DFT results

With rev-vdW-DF2, we obtain for W4S3Se4Te (Cm) (-1.6% uniaxial strain along [010]) a calculated electronic band gap of 0.88 eV.
Calculations on Ga2AlPAs2 (P3m1) (+1.5% biaxial strain in the (11-20) plane, other dimensions held) with HSE06@PBE yield a calculated electronic band gap of 1.58 eV.
With DFT-PBE, we obtain for ordered Hf₁.₅Zr₁.₅Al₃C₅ (P3m1, No. 156) (ε_biax = +4.5% in the (112̄0) plane) a calculated electronic band gap of 0.00 eV.
Experiment gives Si0.5Ge0.5 (alloy, amorphous) an optical gap of 1.45 eV (film, hydrogenated a-Si,Ge:H, about 50 at.% Ge, glow discharge, Tauc plot). Calculations on ordered Si₀.₅Ge₀.₅ (Cm, No. 8) (+2.4% strain along [010], no Poisson relaxation) with DFT (LDA) yield a calculated electronic band gap of 0.39 eV.
With DFT-PBE, we obtain for SnCO4 (C2) (at 7.5 GPa) a calculated electronic band gap of 0.62 eV.
As measured, InP (F-43m) has a band gap of 1.42 eV (zincblende, 0 K). Calculations on zinc-blende indium phosphide with DFT-PBE yield a calculated electronic band gap of 0.66 eV.
With DFT-PBEsol, we obtain for TiSi₂O₆ (C222, No. 21) (+1.5% equibiaxial strain in (001), other strain components zero) a calculated electronic band gap of 4.05 eV.
In experiments on MoSSe (P3m1), the optical gap is 1.68 eV (film, 1 layer, photoluminescence). With HSEsol, we obtain for MoSSe (P-6m2) (-1.5% uniaxial strain along [11-20], other dimensions held) a calculated electronic band gap of 1.23 eV.
When unstrained In2Se3 (β, R-3m) is measured, the band gap is 1.42 eV (single crystal, extrapolated to 0 K, assuming intrinsic conduction, electrical conductivity). Calculations on 3R beta-indium(III) selenide (ε_biax = +3% in the (0001) plane) with PBE+D3(BJ) yield a calculated electronic band gap of 0.00 eV.
Calculations on ordered SnS₀.₅Se₁.₅ (P3m1, No. 156) with HSE06@PBE yield a calculated electronic band gap of 1.25 eV.
Calculations on Ge₂SiC (P6̄m2, No. 187) (at a pressure of 0.5 GPa) with DFT (LDA) yield a calculated electronic band gap of 0.00 eV.
Calculations on an isolated sheet of boron nitride (in-plane strain: +2.25%, biaxial) with HSEsol yield a calculated electronic band gap of 5.83 eV.
Calculations on Ca6PBiCl6 (P4/mmm) with DFT (LDA) yield a calculated electronic band gap of 1.57 eV.
As measured, BeTe (F-43m) has a band gap of 2.8 eV (indirect). Calculations on wurtzite beryllium telluride (P6₃mc, No. 186) with HSE06@PBE yield a calculated electronic band gap of 2.89 eV.
With DFT-PBEsol, we obtain for HfZr5N6 (C2/m) (+1.5% uniaxial strain along [010]) a calculated electronic band gap of 0.00 eV.
With DFT-PBE, we obtain for TiMoC (I4̄m2, No. 119) (ε_biax = +1% in the (001) plane) a calculated electronic band gap of 0.00 eV.
In the lab, VO2 (C2/m) shows a band gap of 0.6 eV (give or take 0.1, in a phase that strain holds, at an unstated temperature, by infrared spectroscopy and ellipsometry, on a twinned crystal). Calculations on vanadium dioxide(B) (C2/m, No. 12) (-3% strain along [100], no Poisson relaxation) with vdW-DF-cx yield a calculated electronic band gap of 0.00 eV.
With DFT-PBE, we obtain for ordered Hf₀.₅Zr₀.₅TiNbN₃ (P3m1, No. 156) (ε_biax = +2.4% in the (0001) plane) a calculated electronic band gap of 0.00 eV.
With RPBE, we obtain for Ni2GeSi (Pmn21) (-2.4% uniaxial strain along [100]) a calculated electronic band gap of 0.00 eV.
Calculations on CoNi₃Ge₄ (Pm, No. 6) (-3.6% equibiaxial strain in (001), other strain components zero) with DFT-PBE yield a calculated electronic band gap of 0.00 eV.
With DFT (LDA), we obtain for Si₂GeO₆ (C2, No. 5) (ε_biax = +3% in the (001) plane) a calculated electronic band gap of 4.29 eV.
With rSCAN, we obtain for ellisite (Tl₃AsS₃) a calculated electronic band gap of 1.30 eV.
As measured, unstrained HgSe (F-43m) has a band gap of 0.0 eV (zero-gap material). With B3PW91, we obtain for HgSe (F-43m) (on the lattice of HgS) a calculated electronic band gap of 0.45 eV.
In experiments on Cu2O (Pn-3m), the band gap is 2.17 eV (cubic, 298 K). With hybrid DFT (HSE06), we obtain for copper(I) oxide (Pn3̄m, No. 224) a calculated electronic band gap of 1.96 eV.
Calculations on TaO₂H (P4/mmm, No. 123) with WC yield a calculated electronic band gap of 1.34 eV.
With DFT-PBEsol, we obtain for ordered Zn₂Ge₀.₅Si₀.₅O₄ (I4̄, No. 82) (uniaxially strained by -0.75% along [001]) a calculated electronic band gap of 2.34 eV.
Calculations on GaAlSb2 (R3m) with DFT (LDA) yield a calculated electronic band gap of 0.39 eV.
Calculations on Al₂InN₃ (P3̄m1, No. 164) (ε_biax = +1% in the (0001) plane) with PBEsol+D3 yield a calculated electronic band gap of 2.15 eV.
Calculations on GaBNSb (P3m1, No. 156) (strained +1.8% in shear between [112̄0] and [11̄00]) with DFT-PBEsol yield a calculated electronic band gap of 0.00 eV.
Calculations on Zr₄CP₄ (I4/mmm, No. 139) (in the Zr₄CAs₄ lattice) with DFT-PBEsol yield a calculated electronic band gap of 0.00 eV.
With WC, we obtain for AgAu₂Bi (F4̄3m, No. 216) (in the AgAu₂Sn lattice) a calculated electronic band gap of 0.00 eV.
With DFT-PBEsol, we obtain for Sn₃GeSi₈ (Cm, No. 8) (uniaxially strained by +1% along [010]) a calculated electronic band gap of 0.00 eV.